Simulation summary

Calculations on ordered Mg0.75Zn0.25 (Cmcm) with r2SCAN meta-GGA yield a hyperbolic spectral bandwidth Δ(ħω) of 0.00 eV and an absorptive part ε2 of the interband dielectric function averaged from 800 to 2500 nm of 75.
With r2SCAN meta-GGA, we obtain for Ag3MgSr4 (Pmm2) an EFG Vzz (Mg) of 0.93 ×10²¹ V/m², a ηQ(Mg) of 0.38, a Mg quadrupolar coupling constant CQ (absolute value) of 4.49 MHz and a position of the highest-frequency peak in the magnesium NQR spectrum of 1.31 MHz.
With r2SCAN+U, we obtain for Mg30O32SnV (P4/mmm) a mn* parallel to the (001) plane of 0.63 m0 and an electron effective mass along [001] of 0.61 m0.
With r2SCAN meta-GGA, we obtain for CMoSi2WY2 (Cm) an elastic stiffness C11 of 283 GPa, an elastic stiffness C12 of 133 GPa, an elastic stiffness C13 of 80.2 GPa, an elastic stiffness C22 of 201 GPa, an elastic stiffness C23 of 99.4 GPa and an elastic stiffness C33 of 253 GPa.
Calculations on Ga3MnNb2 (R-3m) with r2SCAN meta-GGA yield a mean Nb Bader volume of 16.6 Å3, a mean Mn Bader volume of 12.8 Å3 and a mean Ga Bader volume of 15.1 Å3.
With r2SCAN meta-GGA, we obtain for SSe2Zr2 (C2/c) an avg. Bader charge (Zr) of 1.85 e, an avg. Bader charge (Se) of -1.18 e and an avg. Bader charge (S) of -1.34 e.
Calculations on Fe5TaTi6 (Immm) with r2SCAN meta-GGA yield a Ti 3d PDOS per atom integrated over occupied states of 2.9, an EF-referenced center of mass of the occupied Ti 3d partial DOS of -1.72 eV, a Ta 5d PDOS per atom integrated over occupied states of 4.4, an EF-referenced center of mass of the occupied Ta 5d partial DOS of -1.59 eV, a Fe 3d PDOS per atom integrated over occupied states of 6.9 and an EF-referenced center of mass of the occupied Fe 3d partial DOS of -2.03 eV.
Calculations on Au2Pd3Pt3 (C2/m) with r2SCAN meta-GGA yield a g(EF) of 1.29 per eV per atom.
Calculations on IrLa3Sr (Imma) with r2SCAN meta-GGA yield an interband imaginary permittivity ε″ at 3 eV of 9.6 and an interband imaginary permittivity ε″ at 5 eV of 4.8.
With r2SCAN shifted to the HSE06 gap + SOC, we obtain for RhTe6Br3 (R-3c) an ordinary index no at 589 nm (E ⊥ c) of 4.36 and a real part of the refractive index for E ∥ c at 589 nm of 4.93.
Calculations on BiN2Sc4Sn (P-6m2) with r2SCAN meta-GGA yield a heat of formation of -1.3 eV per atom.
With r2SCAN meta-GGA, we obtain for Hf4ZnC2Bi (P-6m2) a bulk modulus B0 of 132 GPa.
With r2SCAN+rVV10, we obtain for BaEuMgSb2 (Cmc21) a mean Ba Bader volume of 31.4 Å3, a mean Eu Bader volume of 22.3 Å3, a mean Mg Bader volume of 8.1 Å3 and a mean Sb Bader volume of 54.2 Å3.
With r2SCAN+rVV10, we obtain for Sn2Bi2Po5 (P-3m1) a Bi 6p PDOS per atom integrated over occupied states of 2.8, an EF-referenced center of mass of the occupied Bi 6p partial DOS of -3.41 eV, a Po 6p PDOS per atom integrated over occupied states of 4.2 and an EF-referenced center of mass of the occupied Po 6p partial DOS of -2.66 eV.
With r2SCAN meta-GGA, we obtain for antiperovskite InNSm3 a modulus of rigidity of 62.1 GPa, a modulus of elasticity of 150 GPa, a lateral contraction ratio ν of 0.21, a mass density of 8.01 g/cm³, a bulk modulus B of 86.4 GPa and a universal anisotropy index (5G_V/GR + KV/KR − 6) of 0.03.
With HSE06 hybrid DFT, we obtain for Ba3TeO6 (R-3) a calculated min. direct gap of 5.48 eV, a calculated E_gap with SO coupling of 5.20 eV and a calculated minimum vertical band gap in the presence of SOC of 5.48 eV.
With r2SCAN meta-GGA, we obtain for LaPtY (P4/nmm) an unscreened Drude plasma energy of 4.17 eV, a minimum unscreened plasma energy over polarizations of 3.61 eV, a position of the lowest plasmon resonance of 12.24 eV, a −Re(ε)/Im(ε) at a wavelength of 633 nm of 0.20, an αs (opaque sample) of 45 % and a fraction of daylight transmitted by a 10-nm-thick film of 32 %.
Calculations on Au2Ba8Ni (C2/m) with r2SCAN meta-GGA yield a magnetization M of 0.0 μB/atom.
Calculations on Ag2Ba3Pd2Zn4 (P-3m1) with r2SCAN meta-GGA yield an unscreened Drude plasma energy of 3.88 eV, a minimum unscreened plasma energy over polarizations of 2.70 eV, a position of the lowest plasmon resonance of 6.83 eV, a −Re(ε)/Im(ε) at a wavelength of 633 nm of 0.47, an αs (opaque sample) of 40 % and a fraction of daylight transmitted by a 10-nm-thick film of 36 %.
With r2SCAN meta-GGA, we obtain for Cu2O24P6TeTi3 (R3) a heat of formation of -2.3 eV per atom.
With r2SCAN meta-GGA, we obtain for CuPd6Pt2 (C2/m) an interband imaginary permittivity ε″ at 0.5 eV of 160, an interband imaginary permittivity ε″ at 0.75 eV of 63, an interband imaginary permittivity ε″ at 1 eV of 40, an interband imaginary permittivity ε″ at 1.25 eV of 30, an interband imaginary permittivity ε″ at 1.5 eV of 23 and an interband imaginary permittivity ε″ at 2 eV of 16.
With r2SCAN meta-GGA, we obtain for Ta5Ge3 (I4/mcm) an interband imaginary permittivity ε″ at 0.5 eV of 68, an interband imaginary permittivity ε″ at 0.75 eV of 44, an interband imaginary permittivity ε″ at 1 eV of 31, an interband imaginary permittivity ε″ at 1.25 eV of 31, an interband imaginary permittivity ε″ at 1.5 eV of 24 and an interband imaginary permittivity ε″ at 2 eV of 18.
Calculations on Ba5InMg4 (P4/mmm) with r2SCAN meta-GGA yield an interband imaginary permittivity ε″ at 0.5 eV of 57, an interband imaginary permittivity ε″ at 0.75 eV of 39, an interband imaginary permittivity ε″ at 1 eV of 19, an interband imaginary permittivity ε″ at 1.25 eV of 12, an interband imaginary permittivity ε″ at 1.5 eV of 11 and an interband imaginary permittivity ε″ at 2 eV of 13.
Calculations on LiNbO2F2 (P21/c) with r2SCAN shifted to the HSE06 gap yield a refractive index in the long-wavelength limit of 1.90, a high-frequency dielectric constant ε∞ of 3.59, a refractive index at 589 nm of 1.94, a birefringence in the long-wavelength limit of 0.192, a birefringence at a wavelength of 589 nm of 0.214 and an Abbe's number of 30.
Calculations on PdAs2O6 (P-31m) with HSE06 hybrid DFT yield a calculated min. direct gap of 3.53 eV.
With r2SCAN meta-GGA, we obtain for LaSiY (I4/mmm) a maximum ρλ over the transport axes of 95.9 ×10⁻¹⁶ Ω m² and a transport spin polarization of 54 %.
With r2SCAN meta-GGA, we obtain for Ga2Ge2InRhSc3 (Amm2) a CIE 1976 lightness of 75, a CIE 1976 a* coordinate of 1, a b* value of -4 and a CIELAB chroma C* of 4.
When ErH2 (Fm-3m) is measured, the volume is 11.20 Å³/atom (diffraction). With r2SCAN meta-GGA, we obtain for beta-ErH2 (Fm-3m) a volume of 11 A^3/atom.
With r2SCAN+rVV10, we obtain for CH4LiO3P (P21/c) a mean Li Bader volume of 3.0 Å3, a mean H Bader volume of 5.7 Å3, a mean C Bader volume of 13.2 Å3, a mean P Bader volume of 3.5 Å3 and a mean O Bader volume of 17.9 Å3.
With r2SCAN+rVV10, we obtain for AuBr2Cl2K (C2/c) a minimum gold–chlorine bond distance d_min of 2.30 angstrom, a minimum gold–bromine bond distance d_min of 2.46 angstrom and a minimum potassium–chlorine bond distance d_min of 3.32 angstrom.
Calculations on CrO6PaPb (P312) with r2SCAN shifted to the HSE06 gap yield an ordinary index no at 589 nm (E ⊥ c) of 2.32 and a real part of the refractive index for E ∥ c at 589 nm of 2.21.
Calculations on I6In2NaRb (R3) with r2SCAN+rVV10 yield an EFG Vzz (Rb) of 2.47 ×10²¹ V/m², a ηQ(Rb) of 0.00, a Rb quadrupolar coupling constant CQ (absolute value) of 7.98 MHz, a position of the highest-frequency peak in the rubidium NQR spectrum of 3.99 MHz, an EFG Vzz (Na) of 0.145 ×10²¹ V/m² and a ηQ(Na) of 0.00.